Simulation summary

Compound & Symmetry & Case & Functional & Remark & Result & measured \\
\hline
hexagonal KLiO$_4$S & - & neutral missing Li atom, supercell of 42 atoms & LDA & - & total spin moment m$_s$ of the cell 1 μ_B; max. atomic spin moment m$_s$ 0.080 μ_B & - \\
NTiZr$_2$ (010) & Immm & 8.1 Å thin film & vdW-DF-C09 & - & workfunction 2.80 eV & - \\
Ba$_2$Ga$_4$Pd$_3$Sn & C222 & neutral missing Pd atom (5-fold site), supercell of 30 atoms & HISS & - & density of states N(E) averaged over approximately E$_F$ ± 0.4 eV 0.400 states/eV per atom & - \\
rutile VO2 & P42/mnm & (100) surface, 11.3 Å film & PBEsol+U & doubtful: it includes the strain energy of another functional's geometry & surface energy per unit area 0.35 J/m^2 & - \\
BaHgSe$_2$ & Pmc2$_1$ & Cd replacing Hg (3-fold site), 6.25% Cd-doped & r²SCAN & - & theoretical maximum gap around the Fermi energy 1.207 eV; theoretical electronic gap between occupied and empty levels 1.207 eV & undoped BaHgSe2 (Pmc21): band gap = 1.56 eV (optical diffuse reflectance spectroscopy) \\
Fe$_2$Ge (101) & I4/mmm & 11.3 Å thin film & HISS & doubtful: it includes the strain energy of another functional's geometry & surface energy per unit area 1.03 J/m^2 & - \\
GeHf$_2$O$_8$Ti & Cmmm & Si replacing Ge, sublattice concentration 1/4 & r²SCAN & - & unit cell dimension a 6.515 angstrom; b-axis length 6.618 angstrom; unit-cell parameter c 6.152 angstrom; mean dopant-site bond length (CN = 6) 1.833 angstrom; volumetric strain based on volume per atom -0.935 % & - \\
CsHf$_4$K$_3$Te$_8$ & R3m & - & HSE06 & - & cell volume per atom 31.8 Å^3/atom & - \\